Benchmark for C5H13N3O3 (P-1)

Volume
- calculated, r²SCAN+D3(BJ): 8.696 Å³/atom
- calculated, r²SCAN+rVV10: 8.56 Å³/atom
- calculated, PET-OMat-S+D3(BJ) (machine-learned potential): 8.882 Å³/atom
- calculated, HSE06+D3(BJ): 8.992 Å³/atom
- lab: 9.02 Å³/atom (120 K, diffraction)